Task: estimate the GW (G0W0 from PBEsol) result for Ge4SSe3 (space group #6).
Answer: computed band gap 1.03 eV
In experiments on GeS0.25Se0.75 (alloy, Pnma), the band gap is 1.27 eV (nanostructure, diffuse reflectance).

Task: estimate the PBE+U result for V6Mg4O13 (space group #5).
Answer: computed gap between filled and empty bands at the mesh's k-points, which can be wider than the band gap (0 if under 0.1 eV) 1.08 eV

Q: What does PBE give for YAgSe2 (space group #156) (remark: doubtful)?
A: The static permittivity is 11.8.

Task: estimate the PBE result for Ge3Si3N8 (space group #6) (-1% uniaxial strain along [001]).
Answer: mean electron mass 0.36 electron masses

Task: estimate the r2SCAN result for RbYOSe (space group Pmm2).
Answer: mean electron mass 0.42 electron masses

Task: estimate the PBEsol result for Bi2FeAlO6 (space group P4/mmm) (at 3 GPa).
Answer: computed band gap 0.00 eV

Task: estimate the r2SCAN result for GaInPAs (space group #6) (-1.5% biaxial strain in the (100) plane).
Answer: volume 23.6 Å³ per atom

Q: What does PET-MAD-S 1.6 (machine-learned potential) give for Al2S3 (space group #167) (+3% biaxial strain in the (0001) plane, other dimensions held)?
A: The lowest optical phonon at the zone centre (negative if imaginary) is 154.5 cm⁻¹.

Task: estimate the LDA result for WN (space group #186) (+1% biaxial strain in the (0001) plane).
Answer: density of states within about 0.2 eV of the Fermi level 0.720 states/eV per atom and mean Fermi velocity 3.763 10⁵ m/s

Task: estimate the GFN1-xTB (tight binding) result for GeSi7C8 (space group #6).
Answer: hole mass (harmonic mean over directions) 1.033 m_e

Q: What does r2SCAN+rVV10 give for W2Se3Te (space group #156)?
A: The computed smallest direct gap is 1.201 eV.

Task: estimate the PET-MAD-S 1.6 (machine-learned potential) result for Ge2Sb2Te5 (space group Cm) (+3% uniaxial strain along [001], other dimensions held).
Answer: energy relative to the unstrained cell 4.832 meV/atom and uniaxial stress, positive in tension 1.526 GPa

Task: estimate the PBEsol result for WNb2 (space group Fmmm) (remark: without LO-TO splitting).
Answer: top optical phonon 211 cm⁻¹

Task: estimate the HSE06@PBE result for CsCNO (space group #62).
Answer: computed band gap 5.88 eV

Task: estimate the r2SCAN result for NbTaO5 (space group #12) (-3.6% uniaxial strain along [010], other dimensions held).
Answer: mean distance to the nearest neighbour 1.885 Å, shortest distance from Ta to its first shell of neighbours 1.888 Å and longest distance from Ta to its first shell of neighbours 2.168 Å

Task: estimate the revPBE result for AgNi (space group #187).
Answer: volume 14.8 Å³ per atom